We ran DFT-LDA on defect stannite zinc indium selenide and found that its calculated bandgap energy is 0.69 eV. Experimentally, ZnIn2Se4 (I-42m) has a band gap of 1.82 eV (film, 293 K, optical absorption).
We ran HSE06+D3(BJ) on TiSnS4 (P-3m1) (+2.25% biaxial strain in the (0001) plane) and found that its calculated bandgap energy is 1.21 eV.
We ran B3PW91 on LaSF (lanthanum fluorosulfide) (P-6m2) (on the lattice of LaSeF) and found that its calculated bandgap energy is 3.06 eV. Experimentally, unstrained LaSF (P4/nmm) has a band gap of 2.8 eV (optical absorption edge).
We ran HSE on Cu2ZnGeTe3S (Cm) and found that its calculated bandgap energy is 0.59 eV.
When MoMnAl (I4mm) is calculated with GGA-PBEsol, the calculated bandgap energy is 0.00 eV.
We ran QSGW on Sc2AlN3 (I4/mmm) (+1.5% uniaxial strain along [001]) and found that its calculated bandgap energy is 1.84 eV.
We ran r²SCAN on BaCa2MgSi2O8 (P-3) and found that its calculated bandgap energy is 6.01 eV.
We ran HSE on Ti3Ru (Cmcm) and found that its calculated bandgap energy is 0.00 eV.